DFT results

KAsSe2 (Cc) by PBEsol => lattice constant a 7.738 Å, cell length b 10.578 Å, lattice parameter c 12.576 Å, angle between the a and c axes 107.64 °
α-SnO (P4/nmm) by HSE06 => calculated electronic band gap 0.8 eV [experiment: band gap 0.7 eV]
skutterudite rhodium triantimonide, on the r2SCAN structure by HLE17 => calculated electronic band gap 0.0 eV
LaAuSb2 (P4/nmm) by optB88-vdW => lattice constant a 4.497 Å, lattice parameter c 10.520 Å [experiment: a = 4.436, c = 10.432 Å (diffraction)]
CsCl-type LuPd by r2SCANh => cell volume per atom 20 Å³ per atom [experiment: volume 19.91 Å³/atom (diffraction)]
CsYHgSe3 (Cmcm) by HSE06 => lattice constant a 4.274 Å, cell length b 16.272 Å, lattice parameter c 11.121 Å [experiment: a = 4.223, b = 15.839, c = 10.997 Å (153 K, diffraction, on the paper's own axes)]
ilmenite NiTiO3 (R-3) by PBEsol => E_form -2.1 eV per atom [experiment: formation enthalpy -1202 kJ/mol (298 K, Kubaschewski's thermochemical tables)]
copper metaborate CuB2O4 by LDA => lattice constant a 11.368 Å, lattice parameter c 5.558 Å [experiment: a = 11.484, c = 5.62 Å (diffraction)]
Be2C (Fm-3m) by PBE => lattice constant a 4.334 Å [experiment: a = 4.34 Å (CaF2 type)]
magnesium oxide by MS2 => calculated min. direct gap 5.23 eV [experiment: band gap 7.8 eV (rock-salt, approximate)]
monoclinic tungsten dioxide by revPBE => lattice constant a 5.640 Å, cell length b 4.959 Å, lattice parameter c 5.732 Å, angle between the a and c axes 120.84 ° [experiment: a = 4.86, c = 2.77 Å (distorted rutile, rutile-type subcell of distorted form, on the paper's own axes)]
chalcopyrite copper gallium diselenide by r2SCAN0 => cell volume per atom 22 Å³ per atom [experiment: volume 21.76 Å³/atom (293 K, diffraction)]
Y2Mo4O15 (P21/c), on the r2SCAN structure by an optimally tuned hybrid with spin-orbit coupling => calculated electronic band gap 5.7 eV [experiment: optical gap 3.5 eV (roughly, from a Tauc plot for an indirect gap, at an unstated temperature, by diffuse reflectance, on a powder)]
indium arsenide by r2SCAN+D3 (remark: without LO-TO splitting) => highest Γ-point phonon frequency 214 cm-1 [experiment: highest zone-centre phonon 218.7 cm⁻¹ (zinc blende, 300 K, micro-Raman backscattering)]
tetragonal sodium thioantimonate (P-421c) by rev-vdW-DF2 (remark: without LO-TO splitting) => highest Γ-point phonon frequency 371 cm-1
hematite (iron(III) oxide) by revPBE+D3 => lattice constant a 5.003 Å, lattice parameter c 13.816 Å [experiment: a = 5.039 Å (hematite, powder, natural sample, XRD Rietveld refinement)]
bixbyite indium(III) oxide by r2SCAN => calculated electronic band gap 1.6 eV [experiment: band gap 2.8 eV (cubic, direct)]
A15 V3Ir by revTPSS => longitudinal sound velocity 6.41 km/s, transverse sound velocity 3.55 km/s, Debye temperature (ΘD) 495 K [experiment: Debye temperature 460 K (calorimetric, specific heat)]
Rb3Nb2AsSe11 (Cc), on the r2SCAN+rVV10 structure by PBE0 => calculated electronic band gap 2.6 eV
cubic potassium manganese fluoride by AM05 => bulk modulus B 64 GPa [experiment: bulk modulus 64.89 GPa (perovskite, single crystal, 298 K, adiabatic, ultrasonic pulse)]
iodine monochloride (P21/c) by r2SCAN+D3 => E_form -0.2 eV per atom [experiment: formation enthalpy -8.44 kcal/mol, or -0.183 eV/atom (α, 298 K)]
pyrochlore Y2Ti2O7 (Fd-3m) by r2SCAN0 => calculated min. direct gap 5.67 eV
bismuthinite (Bi2S3) (Pnma) by PBEsol => E_form -0.4 eV per atom [experiment: formation enthalpy -143.1 kJ/mol, or -0.2966 eV/atom (bismuthinite)]
Ba2BiInS5 (Cmc21), on the r2SCAN+rVV10 structure by G0W0@r2SCAN => calculated electronic band gap 2.6 eV [experiment: band gap 1.55 eV]
orthorhombic neodymium orthoferrite by r2SCAN+D4 => lattice constant a 5.601 Å, cell length b 7.748 Å, lattice parameter c 5.436 Å [experiment: a = 3.87 Å (perovskite, cubic or pseudocubic cell, on the paper's own axes)]
1T-tin disulfide by r2SCANh => calculated min. direct gap 2.80 eV [experiment: smallest direct gap 2.88 eV (optical measurement)]
URu2Si2 (I4/mmm) by BLYP (remark: the same as without the splitting, since it is a metal in BLYP) => highest vibrational frequency at Γ including longitudinal-transverse optical splitting 382 cm-1
orthorhombic ZnSb (Pbca), on the r2SCAN structure by G0W0 and the Wannier-Mott model, for the lowest exciton, which may be dark or indirect (remark: estimated for the indirect exciton, with the direct one at 0.88 eV, and with the binding by the Wannier–Mott model) => calculated Eg^opt 0.57 eV [experiment: band gap 0.5 eV (orthorhombic, indirect)]
potassium sulphate (Pnma) by r2SCAN => cell volume per atom 15 Å³ per atom [experiment: volume 15.17 Å³/atom (15 K, diffraction)]
rubidium chlorate (R3m) by r2SCANh => cell volume per atom 17 Å³ per atom [experiment: volume 17.51 Å³/atom (diffraction)]
KEuGeS4 (P21) by vdW-DF3-opt2 (remark: the same as without the splitting, since it is a metal in vdW-DF3-opt2) => highest vibrational frequency at Γ including longitudinal-transverse optical splitting 396 cm-1
spinel cadmium indate (Fd-3m) by rVV10 => lattice constant a 9.342 Å [experiment: a = 9.165 Å (spinel)]